Computed values

In experiments on TiO2 (P42/mnm), the ionisation energy is 7.36 eV (single crystal, (001) face, photoelectron spectroscopy). PBEsol gives the (001) surface of TiO2(B) (C2/m) (12.5 Å film) a valence band maximum below the vacuum level of 6.96 eV.
PBE+D3(BJ) predicts that SnGeSSe3 (Cm, monoclinic) has a unit-cell parameter a of 13.37 Å, a unit-cell edge length b of 3.692 Å, a cell parameter along the c axis of 6.384 Å, a density of 5.520 g/cc, a mean nearest-neighbour (NN) spacing of 2.545 Å and an interaxial angle β in the conventional cell of 118.5 °.
WC predicts that In2Au3Sb5 (R3m) has a calculated band gap of 0.00 eV.
As measured, Te (P3121) has a vacancy formation energy of 0.8 eV (single crystal, approximate, from quenched-in acceptor concentration attributed to vacancies, quenching). SevenNet-l3i5+D3(BJ) (machine-learned potential) predicts that Vac_Te (q = 0) in trigonal tellurium (27-atom supercell, referenced to the pure elements) has a ΔEf of 0.65 eV.
PBEsol predicts that the (001) surface of diamond-cubic Ge (Fd-3m) (7.1 Å film, hydrogen-capped) has a valence band maximum below the vacuum level of 4.93 eV.
HSE06@PBE predicts that the (010) surface plane of Ga2AlAs3 (gallium aluminum arsenide) (Cm, monoclinic) (12.1 Å slab) has a calculated direct gap Eg,dir of 1.824 eV.
PBE+D3 gives a (11-20)-oriented Cd2AsCl surface (P3m1, trigonal) (4.4 Å slab) a calculated band gap of 1.83 eV.
optB88-vdW predicts that Vac_P (q = 0) in Ga2NP (R3m, rhombohedral) (28-atom simulation cell) has an electronic DOS in a window of about ±0.4 eV centered on the Fermi energy of 0.099 states/eV per atom.